DFT results

With PBE+D3(BJ), we obtain for orthorhombic CdSnO2 [Amm2] a volume of 16.7 Å³ per atom.
Calculations on tetragonal Ga4NPAs2 [I-4] with PBEsol yield a hole mass (harmonic mean over directions) of 0.159 m_e.
Calculations on trigonal B3AlN2P2 [P3m1] with PET-OMat-S (machine-learned potential) (remark: without LO-TO splitting) yield a highest zone-center phonon of 919 cm⁻¹.
With PBE+U, we obtain for orthorhombic MnCaCO4 [Ccc2] a lattice constant a of 8.721 Å, a lattice constant b of 15.82 Å and a lattice constant c of 6.092 Å.
With PBE+U, we obtain for RbZnMnF6 [Imma] a volume of 16.2 Å³ per atom.
With PBE, we obtain for rhombohedral ordered W0.75Mo0.25O3 [R-3] a lattice constant a of 10.83 Å, a lattice constant c of 6.634 Å, a density of 6.201 g/cm³ and a mean distance to the nearest neighbour of 1.913 Å.
Calculations on trigonal Ga2ScYO6 [P-3m1] (biaxial ε∥ = -3%, (10-10) plane) with CHGNet 0.3.0 (machine-learned potential) yield a volume of 11.8 Å³ per atom.
Calculations on orthorhombic Mo3NbS8 [Pmm2] with r2SCAN+rVV10 (remark: doubtful) yield a density of states within about 0.4 eV of the Fermi level of 0.224 states/eV per atom.
Calculations on IrCoSi2 [P21] (+0.5% biaxial strain in the (001) plane) with PBEsol yield a lattice constant a of 4.585 Å, a lattice constant b of 4.617 Å, a lattice constant c of 4.551 Å, a density of 10.59 g/cm³, a mean distance to the nearest neighbour of 2.356 Å and a shortest distance from Co to its first shell of neighbours of 2.322 Å.
Calculations on famatinite-type Cu3AsSe4 (biaxial ε∥ = +1.5%, (100) plane) with PBE yield a lattice constant c of 11.36 Å, a density of 5.368 g/cm³, a mean distance to the nearest neighbour of 2.431 Å, a shortest distance from Se to its first shell of neighbours of 2.417 Å, a longest distance from Se to its first shell of neighbours of 2.515 Å and a strain normal to the (100) plane of -1.873 %. When unstrained Cu3AsSe4 (I-42m) is measured, a = 5.57, c = 10.957 Å (298 K) and the density is 5.61 g/cm³.
Calculations on Mg5Zn2O7 [I4/mmm] (-2.4% uniaxial strain along [001]) with PBE yield a theoretical smallest direct gap of 3.321 eV.
With PBEsol, we obtain for tetragonal Al2InPAs2 [I-4m2] (0.5 GPa) (remark: without LO-TO splitting) a highest zone-center phonon of 399 cm⁻¹.
With HSE06@PBE, we obtain for rhombohedral SnCs2Br3I3 [R3m] (biaxial ε∥ = -2%, (11-20) plane) a theoretical band gap of 1.33 eV. Experimentally, unstrained SnCs2Br3I3 (cubic, Fm-3m) has a band gap of 1.43 eV.
Calculations on violarite (Ni2FeS4) [Fd-3m] (under biaxial strain of -1.5% in the (110) plane, other dimensions fixed) with PBEsol yield a mean distance to the nearest neighbour of 2.113 Å, a shortest distance from S to its first shell of neighbours of 2.063 Å and a longest distance from S to its first shell of neighbours of 2.244 Å.
Calculations on hexagonal Nb6TaC7 [P-6m2] with PBE yield a formation energy of -0.21 eV per atom.
Calculations on a nanosheet of BO2N (uniaxially strained in-plane by +1%, normal to a shortest lattice vector) with SevenNet-0 (machine-learned potential) yield an energy relative to the unstrained cell of 0.583 meV/atom and a uniaxial stress, positive in tension of 1.067 N/m.
With PBE, we obtain for orthorhombic Hf3N2O3 [Cmcm] (uniaxial strain ∥ [001]: +1.5%) a hole mass (harmonic mean over directions) of 0.932 m_e, an energy relative to the unstrained cell of 2.362 meV/atom and a uniaxial stress, positive in tension of 3.706 GPa.
With PBEsol, we obtain for rhombohedral In4P2NSb [R3m] a volume of 24.7 Å³ per atom.
With PET-OMAD-S (machine-learned potential), we obtain for Bi [P4/nmm] (remark: doubtful) a volume of 33.3 Å³ per atom. Measurements on Bi (R-3m) find a volume of 35.07 Å³/atom (78 K, diffraction).
With PW91, we obtain for KCo2Se2 [I4/mmm] a density of states within about 0.2 eV of the Fermi level of 0.754 states/eV per atom, a spin polarisation near the Fermi level of 35.17 % and a largest spin moment on one atom of 0.898 μB. In experiments on it, the ordered moment is 0.72 μB (single crystal, for Co, SQUID-VSM magnetisation).
Calculations on GeSi4C5 [R3m] with PBE yield a hole mass (harmonic mean over directions) of 0.579 m_e.
Calculations on zincblende TaC with vdW-DF-C09 yield a volume of 13.8 Å³ per atom. In experiments on TaC (Fm-3m), the volume is 11.04 Å³/atom (diffraction).
Calculations on tetragonal ordered Ge0.5Sn0.5Br2 [P4/nmm] with rVV10 yield a lowest optical phonon at the zone centre (negative if imaginary) of -67.05 cm⁻¹.
With SevenNet-l3i5 (machine-learned potential), we obtain for rhombohedral ordered Mg0.4Zn0.6O [R3m] an elastic constant C44 of 35.89 GPa, a Poisson's ratio (Hill average) of 0.349, a longitudinal speed of sound in a polycrystal of 6.443 km/s, a transverse speed of sound in a polycrystal of 3.099 km/s and an elastic Debye temperature of 448.8 K.